Crystal; Symmetry; Case; Method; V/N [Å³/atom]; experimental value
ordered InP0.25As0.75; Pmm2; -; DFT (PBEsol); 27.5; -
In2GaAl4N7; Imm2; -; DFT (PBE); 12.2; -
ordered In0.8Al0.2P; R3m; -3% isotropic strain within the (0001) plane; GFN1-xTB (tight binding); 24.5; -
AuSbF4; Cmmm; -; r2SCAN+D3(BJ); 17.8; -
Sn4SSe2Te; Pmm2; -; WC; 27.6; -
CuAu-ordered GaP0.5As0.5; -; +1% isotropic strain within the (100) plane; DFT (PBEsol); 21.6; -
CePrH4; R-3m; -; PET-OMat-S (machine-learned potential); 13.9; -
FeVO3; R3c; -3% isotropic strain within the (0001) plane; DFT (r2SCAN); 9.7; -
MoCo2; Fd-3m; +0.75% axial strain in the [001] direction; MACE-MPA-0 (machine-learned potential); 12.1; -
CrMn2Sn; Fm-3m; -; PET-OMat-S (machine-learned potential); 14.0; -
orthorhombic WTe2; -; +1% axial strain in the [010] direction; PBE+D3(BJ); 24.8; -
cubic HgTe; F-43m; -; DFT (PBE); 36.7; volume 33.70 Å³/atom (diffraction)